Simulation summary

AgCl3 (space group R-3m) was studied in hybrid DFT (HSE06), where its calculated smallest direct gap equals 2.228 eV.
Within AM05, Al2Ga2InN5 (space group No. 8) is found to have a calculated smallest direct gap of 1.661 eV.
Within WC, tetragonal O3PbTi (space group No. 99) (uniaxial strain ε = -1.2% along [100]) is found to have a calculated smallest direct gap of 2.737 eV.
CuFr5O2Se (space group No. 123) (lattice parameters set to Fr5CuO2Po values) was studied in N12-SX, where its calculated smallest direct gap equals 1.489 eV.
HgMgSe5Zn3 (space group No. 160) (lattice parameters set to MgHgZn3S5 values) was studied in r²SCANh, where its calculated smallest direct gap equals 1.780 eV.
Within B3LYP, RbK2CuSe2 (space group I4/mmm) is found to have a calculated smallest direct gap of 2.969 eV and a median energy of the optical transitions of 6.641 eV.
Within GW (G0W0@HSE06), Sr2CaO3 (space group P-3m1) (-1% biaxial strain in the (0001) plane) is found to have a calculated smallest direct gap of 5.926 eV.
GeSe3Sr2 (space group No. 164) (lattice parameters set to Sr2SnSe3 values) was studied in hybrid DFT (HSE06), where its calculated smallest direct gap equals 2.244 eV.
Within AM05, Al3Bi2Ga3P4 (space group No. 25) (lattice parameters set to Ga3Al3P4Sb2 values) is found to have a calculated smallest direct gap of 0.276 eV.
CdPb2Se4Sn (space group No. 6) was studied in hybrid DFT (HSE06), where its calculated smallest direct gap equals 1.992 eV.
Within GW (G0W0@HSE06), Ca3S2Se (space group No. 71) is found to have a calculated smallest direct gap of 4.695 eV.
Within r²SCAN+SOC, L21 Fe2GaTa is found to have a calculated smallest direct gap of 0.362 eV.
Within rSCAN, ClFILa (space group No. 160) (under biaxial strain of +1.5% in the (0001) plane) is found to have a calculated smallest direct gap of 3.452 eV.
Be2HgS2Se (space group No. 160) was studied in hybrid DFT (HSE06), where its calculated smallest direct gap equals 1.231 eV.
Cd5Mg2Se7 (space group No. 160) was studied in DFT (r2SCAN), where its calculated smallest direct gap equals 1.427 eV.
BiNbO4 (space group No. 36) was studied in r²SCAN+rVV10, where its calculated smallest direct gap equals 3.182 eV. Experiment gives BiNbO4 (P-1) a band gap of 3.36 eV (powder, diffuse reflectance).